Calculated properties

Compound & Space group & System & measured & Method & Result \\
\hline
hcp Sc & P63/mmc & - & C44 27.2 GPa (α, close-packed hexagonal, single crystal, 300 K), Poisson's ratio 0.279 (hcp, α, 298 K), longitudinal speed of sound 5.57 km/s (polycrystal, transducer transit time), transverse speed of sound 3.07 km/s, Debye temperature 359 K & PET-MAD-S 1.6 (machine-learned potential) & elastic constant C44 34.93 GPa; Poisson's ratio (Hill average) 0.208; longitudinal speed of sound in a polycrystal 5.648 km/s; transverse speed of sound in a polycrystal 3.430 km/s; elastic Debye temperature 384.7 K \\
antifluorite Li$_{2}$S & Fm$\bar{3}$m & - & - & PBEsol & elastic constant C44 34.18 GPa; Poisson's ratio (Hill average) 0.184; longitudinal speed of sound in a polycrystal 7.176 km/s; transverse speed of sound in a polycrystal 4.464 km/s; elastic Debye temperature 593.0 K \\
In$_{2}$AlSb$_{2}$As & I$\bar{4}$m2 & - & - & PET-OMAD-S (machine-learned potential) & elastic constant C44 31.49 GPa; Poisson's ratio (Hill average) 0.286; Vickers hardness (empirical estimate) 3.663 GPa; longitudinal speed of sound in a polycrystal 3.939 km/s; transverse speed of sound in a polycrystal 2.157 km/s; elastic Debye temperature 229.1 K \\
ordered Si$_{0.5}$Ge$_{0.25}$Sn$_{0.25}$ & P$\bar{4}$m2 & - & - & PBEsol & elastic constant C44 55.57 GPa; Poisson's ratio (Hill average) 0.231; Vickers hardness (empirical estimate) 6.864 GPa; longitudinal speed of sound in a polycrystal 5.515 km/s; transverse speed of sound in a polycrystal 3.261 km/s; elastic Debye temperature 372.7 K \\
AgCuAl & P3m1 & - & - & EAM (force field) & elastic constant C44 32.81 GPa; Poisson's ratio (Hill average) 0.360; longitudinal speed of sound in a polycrystal 4.874 km/s; transverse speed of sound in a polycrystal 2.282 km/s; elastic Debye temperature 307.7 K \\
γ-MoC & P-6m2 & at 2.5 GPa & MoC (hexagonal) at ambient pressure: Poisson's ratio 0.204; MoC (phase not stated) at ambient pressure: Debye temperature 620 K & PET-OMAD-S (machine-learned potential) & elastic constant C44 216.1 GPa; Poisson's ratio (Hill average) 0.233; longitudinal speed of sound in a polycrystal 8.372 km/s; transverse speed of sound in a polycrystal 4.938 km/s; elastic Debye temperature 754.1 K \\
WRu$_{2}$Ag & Fm$\bar{3}$m & - & - & PBEsol & elastic constant C44 147.4 GPa; Poisson's ratio (Hill average) 0.392 \\
HgZn2Te3 & I-4m2 & - & - & PET-OMat-S (machine-learned potential) & elastic constant C44 26.06 GPa; Poisson's ratio (Hill average) 0.296; longitudinal speed of sound in a polycrystal 3.199 km/s; transverse speed of sound in a polycrystal 1.722 km/s; elastic Debye temperature 180.6 K \\
InAuPdSb & P3m1 & - & - & PET-OMat-S (machine-learned potential) & elastic constant C44 28.40 GPa; Poisson's ratio (Hill average) 0.398; longitudinal speed of sound in a polycrystal 3.183 km/s; transverse speed of sound in a polycrystal 1.311 km/s; elastic Debye temperature 157.2 K \\
IrCuAl$_{2}$ & P4/mmm & - & - & PET-OMAD-S (machine-learned potential) & elastic constant C44 110.9 GPa; Poisson's ratio (Hill average) 0.314; longitudinal speed of sound in a polycrystal 5.205 km/s; transverse speed of sound in a polycrystal 2.712 km/s; elastic Debye temperature 382.9 K \\
half-Heusler ZrCoAs & - & - & - & r²SCAN & elastic constant C44 82.73 GPa; Poisson's ratio (Hill average) 0.269; longitudinal speed of sound in a polycrystal 6.085 km/s; transverse speed of sound in a polycrystal 3.421 km/s; elastic Debye temperature 447.0 K \\
NaHF$_{2}$ & I4/mcm & - & - & PET-OMAD-S (machine-learned potential) & elastic constant C44 10.39 GPa; Poisson's ratio (Hill average) 0.281; longitudinal speed of sound in a polycrystal 4.912 km/s; transverse speed of sound in a polycrystal 2.711 km/s; elastic Debye temperature 418.8 K \\
ordered Mg$_{0.5}$Zn$_{0.5}$O & R3m & - & - & PET-OMAD-S (machine-learned potential) & elastic constant C44 36.56 GPa; Poisson's ratio (Hill average) 0.350; longitudinal speed of sound in a polycrystal 6.625 km/s; transverse speed of sound in a polycrystal 3.185 km/s; elastic Debye temperature 467.3 K \\
TiRhCoAl & P4mm & - & - & MACE-MPA-0 (machine-learned potential) & elastic constant C44 92.17 GPa; Poisson's ratio (Hill average) 0.322; longitudinal speed of sound in a polycrystal 6.309 km/s; transverse speed of sound in a polycrystal 3.234 km/s; elastic Debye temperature 454.2 K \\
MgAgSb & F$\bar{4}$3m & pressurized to 1.5 GPa & MgAgSb (I-4c2) at ambient pressure: longitudinal speed of sound 3.36 km/s, transverse speed of sound 1.715 km/s & PBEsol & elastic constant C44 36.58 GPa; Poisson's ratio (Hill average) 0.356; longitudinal speed of sound in a polycrystal 4.083 km/s; transverse speed of sound in a polycrystal 1.928 km/s; elastic Debye temperature 230.2 K \\
Li2CaPbO4 & I-42m & - & - & PBEsol & elastic constant C44 22.48 GPa \\
ScYAlN3 & P3m1 & - & - & PET-OMAD-S (machine-learned potential) & elastic constant C44 115.7 GPa; Poisson's ratio (Hill average) 0.251; longitudinal speed of sound in a polycrystal 8.394 km/s; transverse speed of sound in a polycrystal 4.843 km/s; elastic Debye temperature 715.3 K \\
WIr2Ti & P4/mmm & - & - & PET-MAD-S 1.6 (machine-learned potential) & elastic constant C44 78.03 GPa; Poisson's ratio (Hill average) 0.326; longitudinal speed of sound in a polycrystal 4.578 km/s; transverse speed of sound in a polycrystal 2.329 km/s; elastic Debye temperature 315.1 K \\
MoTaW2 & P4/mmm & - & - & EAM (force field) & elastic constant C44 128.2 GPa; Poisson's ratio (Hill average) 0.299; longitudinal speed of sound in a polycrystal 5.109 km/s; transverse speed of sound in a polycrystal 2.734 km/s; elastic Debye temperature 358.7 K \\
HfNi$_{2}$Si$_{2}$ & I4/mmm & - & - & PET-OMAD-S (machine-learned potential) & elastic constant C44 90.71 GPa; Poisson's ratio (Hill average) 0.327; longitudinal speed of sound in a polycrystal 5.505 km/s; transverse speed of sound in a polycrystal 2.793 km/s; elastic Debye temperature 393.8 K \\
MoB$_{2}$ & P6/mmm & in the VB$_{2}$ lattice & - & PBEsol & elastic constant C44 283.6 GPa; Drude plasma energy (mean over directions) 9.228 eV; Drude plasma energy (in the basal plane) 8.754 eV; Drude plasma energy (along c) 10.11 eV; resistivity times mean free path, ρλ (mean over directions) 4.817 10⁻¹⁶ Ω m²; resistivity times mean free path, ρλ (in the basal plane) 5.262 10⁻¹⁶ Ω m² \\
Nb$_{4}$Si$_{2}$CN & P$\bar{3}$m1 & - & - & PET-MAD-S 1.6 (machine-learned potential) & elastic constant C44 181.1 GPa; Poisson's ratio (Hill average) 0.284; longitudinal speed of sound in a polycrystal 7.152 km/s; transverse speed of sound in a polycrystal 3.928 km/s; elastic Debye temperature 543.8 K \\
cubic ZnS & - & pressurized to 12 GPa & ZnS (F-43m) at ambient pressure: transverse speed of sound 2.776 km/s (295 K, Voigt-Reuss-Hill average of measured elastic constants); ZnS (cubic, F-43m) at ambient pressure: C44 45.1 GPa (single crystal, 302 K); ZnS (sphalerite, F-43m) at ambient pressure: Poisson's ratio 0.29 (CVD material), longitudinal speed of sound 5.38 km/s; ZnS (zincblende, F-43m) at ambient pressure: Debye temperature 339 K (calorimetric, low-temperature limit) & PBEsol & elastic constant C44 45.62 GPa; Poisson's ratio (Hill average) 0.390; longitudinal speed of sound in a polycrystal 6.008 km/s; transverse speed of sound in a polycrystal 2.549 km/s; elastic Debye temperature 333.2 K \\
LiIrIn2 & Fm-3m & - & - & LDA & elastic constant C44 80.78 GPa; Poisson's ratio (Hill average) 0.346; longitudinal speed of sound in a polycrystal 4.165 km/s; transverse speed of sound in a polycrystal 2.023 km/s; elastic Debye temperature 267.9 K \\
ordered Mg$_{0.5}$Cd$_{0.5}$Se & P3m1 & - & - & PET-OMAD-S (machine-learned potential) & elastic constant C44 11.03 GPa; Poisson's ratio (Hill average) 0.378; longitudinal speed of sound in a polycrystal 3.775 km/s; transverse speed of sound in a polycrystal 1.673 km/s; elastic Debye temperature 187.0 K \\
chalcopyrite CuGaSe$_{2}$ & I$\bar{4}$2d & - & Debye temperature 275 K (chalcopyrite) & PET-OMAD-S (machine-learned potential) & elastic constant C44 38.38 GPa; Poisson's ratio (Hill average) 0.319; longitudinal speed of sound in a polycrystal 4.289 km/s; transverse speed of sound in a polycrystal 2.209 km/s; elastic Debye temperature 264.9 K \\
wakefieldite (YVO$_{4}$) & - & - & C44 48.2 GPa (zircon, 300 K, ultrasonic); YVO4 (I41/amd): Poisson's ratio 0.33 (single crystal, Nd-doped) & PBEsol & elastic constant C44 45.87 GPa; highest zone-centre vibration of the computed cell 899.6 cm⁻¹; Poisson's ratio (Hill average) 0.337; longitudinal speed of sound in a polycrystal 6.925 km/s; transverse speed of sound in a polycrystal 3.438 km/s; elastic Debye temperature 486.6 K \\
WIr$_{2}$Cu & P4/mmm & - & - & PET-MAD-S 1.6 (machine-learned potential) & elastic constant C44 169.5 GPa; Poisson's ratio (Hill average) 0.293; longitudinal speed of sound in a polycrystal 4.613 km/s; transverse speed of sound in a polycrystal 2.498 km/s; elastic Debye temperature 344.0 K \\
Heusler ScAu$_{2}$Al & - & - & - & PBEsol & elastic constant C44 37.24 GPa; Poisson's ratio (Hill average) 0.408; longitudinal speed of sound in a polycrystal 3.844 km/s; transverse speed of sound in a polycrystal 1.513 km/s; elastic Debye temperature 197.6 K \\
chalcopyrite LiGaSe$_{2}$ & - & - & - & PET-OMAD-S (machine-learned potential) & elastic constant C44 25.16 GPa; Poisson's ratio (Hill average) 0.308; longitudinal speed of sound in a polycrystal 3.743 km/s; transverse speed of sound in a polycrystal 1.971 km/s; elastic Debye temperature 230.7 K \\
CaPd2Ge2 & I4/mmm & - & Debye temperature 259 K (ThCr2Si2-type tetragonal, single crystal, calorimetric, low-temperature heat capacity) & PET-OMAD-S (machine-learned potential) & elastic constant C44 33.78 GPa; Poisson's ratio (Hill average) 0.357; longitudinal speed of sound in a polycrystal 4.263 km/s; transverse speed of sound in a polycrystal 2.012 km/s; elastic Debye temperature 255.5 K \\
CaF2-type PtGa$_{2}$ & - & - & - & PBEsol & elastic constant C44 29.09 GPa; Drude plasma energy (mean over directions) 8.246 eV; resistivity times mean free path, ρλ (mean over directions) 8.103 10⁻¹⁶ Ω m²; Poisson's ratio (Hill average) 0.417; longitudinal speed of sound in a polycrystal 3.863 km/s; transverse speed of sound in a polycrystal 1.458 km/s \\